Calculated properties

## scheelite-type LuVO₄
DFT-r2SCAN results
mean atomic volume: 11.4 Å³ per atom
observed: LuVO4 (I41/amd): volume = 12.80 Å³/atom (298 K, diffraction)